When the Sr-Pd-Ga compound Sr<sub>2</sub>PdGa<sub>3</sub> in P-6m2 is calculated with DFT (PBEsol), the mean atomic volume is 24 Å³/atom. When Mg2HfZrN4 in P2/m is calculated with PET-MAD-S 1.6 (machine-learned potential), the bulk modulus K is 184 GPa. We ran HSE06 hybrid DFT on LuTaSe<sub>4</sub> (lutetium tantalum selenide) in P2/c (at p = 2 GPa) and found that its theoretical lowest direct bandgap is 1.228 eV. We ran PET-MAD-S 1.6 (machine-learned potential) on ordered W<sub>0.75</sub>Mo<sub>0.25</sub>O<sub>3</sub> in I4mm and found that its mean atomic volume is 14 Å³/atom. When ordered Cr<sub>3</sub>Sn<sub>0.5</sub>Si<sub>0.5</sub> in P-3 is calculated with r2SCAN meta-GGA, the unit-cell edge length a is 6.528 Å and the unit-cell edge length c is 8.039 Å. We ran r2SCAN meta-GGA on RaPbCl<sub>6</sub> (radium lead chloride) in R-3 and found that its theoretical lowest direct bandgap is 1.769 eV. When the Ni-Al-Sn compound NiAlSn in F-43m is calculated with r2SCAN meta-GGA, the density of states N(E) averaged over approximately E<sub>F</sub> ± 0.2 eV is 0.323 states/eV per atom, the Fermi velocity averaged over the Fermi surface is 9.943 10⁵ m/s, the Voigt–Reuss–Hill shear modulus is 56.87 GPa, the Hill-averaged Young's modulus is 146.9 GPa, the elastic stiffness c11 is 192.6 GPa and the elastic stiffness c12 is 80.12 GPa. We ran HSE06 hybrid DFT on Hf4ZrSnN8 in Amm2 (-1.2% uniaxial strain along [010]) and found that its theoretical lowest direct bandgap is 1.375 eV. When KCaSbBr<sub>2</sub>Cl<sub>4</sub> in C2 is calculated with DFT (PBEsol), the formation energy is -1.6 eV atom⁻¹. When stannite-type Cu<sub>2</sub>HgGeS<sub>4</sub> ((100)-plane biaxial strain: +2%) is calculated with HSE06 hybrid DFT, the mean atomic volume is 20 Å³/atom. In experiments on unstrained Cu2HgGeS4 (I-42m), the volume is 19.84 Å³/atom (diffraction). We ran r2SCAN meta-GGA on Hf2MnNi3 in R-3m (spins parallel) and found that its density of states N(E) averaged over approximately E<sub>F</sub> ± 0.4 eV is 0.738 states/eV per atom, its spin polarization near E<sub>F</sub> is -21.68 % and its largest single-site spin moment (m<sub>max</sub>) is 3.121 μ_B. We ran PBEsol+D3(BJ) on ordered GaTe<sub>0.5</sub>S<sub>0.5</sub> in R3m (-3% uniaxial deformation along [1-100]) and found that its theoretical lowest direct bandgap is 0.300 eV. When Sn<sub>2</sub>ZrS<sub>4</sub>Se<sub>2</sub> in C2/m is calculated with HSE06+D3(BJ) (remark: doubtful), the harmonic average of the effective mass of holes over crystal directions is 0.376 m_e. We ran optPBE-vdW on LaRuSbO6 in P312 and found that its bulk modulus K is 133 GPa. We ran MACE-MPA-0 (machine-learned potential) on NaCa4Ta3O12 in Im-3m and found that its Voigt–Reuss–Hill shear modulus is 52.12 GPa, its Hill-averaged Young's modulus is 138.6 GPa, its elastic stiffness c11 is 272.8 GPa, its elastic stiffness c12 is 66.71 GPa, its elastic stiffness c44 is 31.79 GPa and its Poisson's ratio ν<sub>H</sub> in the Hill approximation is 0.329. We ran DFT (PBEsol) on InGa<sub>5</sub>P<sub>2</sub>Bi<sub>4</sub> in P3m1 and found that its density of states N(E) averaged over approximately E<sub>F</sub> ± 0.4 eV is 0.197 states/eV per atom.